First-principles data

compound & symmetry & system & measured & functional & theoretical E_gap [eV] \\
\hline
InB3As4 & P-43m & - & - & RPBE+D3 & 0.00 \\
2H-tungsten ditelluride & - & - & WTe2 (6-layer polytype, Pmn21): band gap = 0.03 eV (film, doped, 2 layers, 10 K, ARPES) & rev-vdW-DF2 & 0.78 \\
manganese titanate-I & - & -4.5% equibiaxial strain in (0001) & - & GGA-PBEsol & 0.82 \\
ordered In0.5Al1.5O3 & R3 & -1.5% equibiaxial strain in (11-20) & - & HSE06@PBE & 5.50 \\
potassium tantalum niobium oxide (K2TaNbO6) & R3m & pressurized to 6 GPa & KTa0.5Nb0.5O3 (alloy) at ambient pressure: band gap = 3.6 eV & GGA-PBEsol & 1.82 \\
ordered In0.25Ga0.75N & P3m1 & - & In0.25Ga0.75N (alloy, P63mc): band gap = 2.55 eV (film, 105 nm, 295 K, optical transmission) & GGA-PBE & 0.73 \\
copper(I) bromide & P63mc & keeping the CuCl lattice & unstrained CuBr (cubic, F-43m): band gap = 2.94 eV (293 K) & GGA-PBE & 0.65 \\
Ti-W compound TiW & Cmmm & biaxially strained by -3% in the (001) plane, cell otherwise fixed & - & GGA-PBEsol & 0.00 \\
ordered Si0.5Ge2.5N4 & Pm & - & - & r²SCAN & 3.01 \\
hafnium carbide & P63mc & -1.5% equibiaxial strain in (0001) & - & PBE0@PBE & 2.05 \\
PbSi2C2Sn & P3m1 & -3.6% strain along the [0001] axis, no transverse cell relaxation & - & rev-vdW-DF2 & 0.00 \\
Mg2SnGeO6 & R3 & sheared by +1.5% between the [0001] and [11-20] axes & - & HSE06@PBE & 4.63 \\
beta-tellurium trioxide & - & - & band gap = 3.25 eV (VF3-type rhombohedral (phase I, beta-TeO3), powder) & HSE06+D3(BJ) & 2.77 \\
cuprite (cuprous oxide) & - & - & band gap = 2.16 eV & TASK & 0.99 \\
Si2CGe & P3m1 & uniaxial strain ∥ [1-100]: +2.25% & - & rev-vdW-DF2 & 0.00 \\
hafnium cobalt silicide (Hf3Co2Si3) & Cmcm & +2% equibiaxial strain in (001) & - & DFT-LDA & 0.00 \\
rutile germanium dioxide & P42/mnm & -3% equibiaxial strain in (001) & unstrained GeO2 (rutile, P42/mnm): band gap = 4.68 eV & GGA-PBEsol & 1.44 \\
Mo2SeS3 & - & sheet, +0.8% biaxial strain in its plane & - & GFN1-xTB (tight binding) & 1.13 \\
zirconium molybdenum sulfide (ZrMoS4) & P-6m2 & uniaxial strain ∥ [0001]: +1.6% & - & DFT-LDA & 0.00 \\
Ba2ScTaO6 & P4/mmm & -2.4% biaxial strain in the (001) plane & unstrained Ba2ScTaO6 (Fm-3m): band gap = 4.66 eV (powder, diffuse reflectance) & GGA-PBE & 1.11 \\
wurtzite BeTe & P63mc & - & BeTe (F-43m): band gap = 2.8 eV & GW (G0W0 from PBEsol) & 3.02 \\
K2TaSbO6 & P4/mmm & pressurized to 4 GPa & - & HSE06@PBE & 2.59 \\
zirconium ruthenium nitride (ZrRuN2) & P-6m2 & keeping the ZrTiN2 lattice & - & GGA-PBE & 0.00 \\
AlAs & P63/mmc & at 2 GPa & AlAs (F-43m) at ambient pressure: band gap = 2.16 eV (approximate) & HSE & 0.00 \\